With SevenNet-l3i5 (machine-learned potential), we obtain for tetragonal RhMnSrGe₂ (I4̄m2, no. 119) a single-crystal elastic constant C44 of 38.96 GPa, a polycrystalline Poisson's ratio ν (Hill average) of 0.276, a polycrystalline P-wave velocity of 3.742 km s⁻¹, a speed of sound (shear waves, polycrystal) of 2.082 km s⁻¹ and an elastic-constant Debye temperature T_D of 255.6 K.

Calculations on orthorhombic GaHf₅ (Cmmm, no. 65) with PBEsol yield a N(E) within ~0.4 eV of E_F of 0.988 states/eV per atom.

Calculations on a cubic BiAuAs(001) slab (P2₁3, no. 198) (thickness t = 13.1 Å) with BLYP yield an E_vac − E_F of 4.03 eV.

With HSE06, we obtain for a rhombohedral CrAgTe₂(101̄0) slab (R3̄m, no. 166) (thickness t = 4.5 Å) a computed band gap of 0.00 eV.

Calculations on Mg substituting for Ge (site 1 of 2) in Ge (P43212) (1 in 48) with r²SCAN+SOC (remark: doubtful: it includes the strain energy of another functional's geometry) yield a substitution energy E_sub of 1.38 eV.

With MS0, we obtain for ZnV2O4 (I41/amd) (remark: not the ground state) a N(E) within ~0.4 eV of E_F of 0.456 states/eV per atom, a spin polarisation near the Fermi level of 99.96 % and a largest local magnetic moment (spin contribution) of 1.854 μ_B. Experimentally, it has an ordered moment of 0.65 μB (for V, 1.8 K, neutron powder diffraction).

Calculations on a Cu-for-Mg substitution in tetragonal MgCaBa (I4mm, no. 107) (substitution level 1/9) with N12-SX yield a N(E) within ~0.4 eV of E_F of 0.875 states/eV per atom.

With PBEsol, we obtain for a (001) film of Ti5O2 (about 8 Å thick, with Hf for the outermost Ti) a N(E) within ~0.2 eV of E_F of 0.854 states/eV per atom.

With r²SCAN+rVV10, we obtain for orthorhombic FeGeOSe (Pca2₁, no. 29) (remark: not the ground state) a conduction-band effective mass of 0.88 m0.

Calculations on BaSiSe3 (C2/m) with PBEsol yield an elastic-constant Debye temperature T_D of 168.2 K.

Calculations on cubic CdPo (F4̄3m, no. 216) with PBEsol yield a computed electronic gap between occupied and empty levels of 0.000 eV.

Calculations on tetragonal In₂MgSiN₄ (I4̄2m, no. 121) with PBEsol (remark: doubtful) yield a hole effective mass m_h* harmonically averaged over directions of 1.010 m0.

Calculations on orthorhombic SnTi₃O₈ (Immm, no. 71) with revTPSS yield a conduction-band effective mass of 0.83 m0.

Calculations on a Bi-for-Ti substitution (site 1 of 2) in 6H-TiBaO₃ (substitution level 1/6) with PBEsol yield a computed width of the largest electronic gap close to E_F of 0.820 eV and a computed electronic gap between occupied and empty levels of 0.000 eV. In experiments on TiBaO3 (P4mm), the band gap is 3.3 eV (n-type).

With HSE06, we obtain for tetragonal PdPtCo₂Si₂ (P4mm, no. 99) a N(E) within ~0.4 eV of E_F of 0.384 states/eV per atom.

With HSE06, we obtain for tetragonal Al₂InTlPo₄ (I422, no. 97) a V/N of 33.2 Å³/atom.